How well do first-principles methods describe Eu3S4 (I-43d)?

Density
- calculated, r²SCAN: 6.15 g/cm³
- lab: 6.27 g/cm³ (x-ray)
- lab: 6.26 g/cm³ (pycnometry)

Band gap
- calculated, HLE17, on the r2SCAN structure: 0.00 eV
- calculated, LDA: 0.00 eV
- calculated, PBE0: 0.00 eV
- calculated, BEEF-vdW: 0.00 eV
- calculated, GGA-PBEsol: 0.00 eV
- calculated, GGA-PBE: 0.00 eV
- calculated, optB88-vdW: 0.00 eV
- calculated, revPBE: 0.00 eV
- calculated, r²SCAN: 0.00 eV
- calculated, vdW-DF3-opt2: 0.00 eV
- calculated, vdW-DF2: 0.00 eV
- calculated, BLYP: 0.00 eV
- calculated, HSE06, on the r2SCAN structure: 0.00 eV
- calculated, r2SCAN+D3: 0.00 eV
- lab: 1.7 eV (optical gap, Th3P4 type, optical absorption edge)

Volume
- calculated, GGA-PBEsol: 21.16 Å³/atom
- calculated, GGA-PBE: 22.48 Å³/atom
- calculated, HSE: 22.45 Å³/atom
- calculated, vdW-DF-cx: 21.47 Å³/atom
- calculated, PBE0: 22.44 Å³/atom
- calculated, r²SCAN: 22.53 Å³/atom
- calculated, rev-vdW-DF2: 21.95 Å³/atom
- calculated, RPBE: 23.51 Å³/atom
- calculated, optB88-vdW: 22.4 Å³/atom
- calculated, LDA: 20.46 Å³/atom
- calculated, BLYP: 24.17 Å³/atom
- calculated, PBE+D3: 21.53 Å³/atom
- calculated, HSEsol: 21.62 Å³/atom
- calculated, B3LYP: 24.95 Å³/atom
- lab: 20.52 Å³/atom (diffraction)
- lab: 22.14 Å³/atom (diffraction)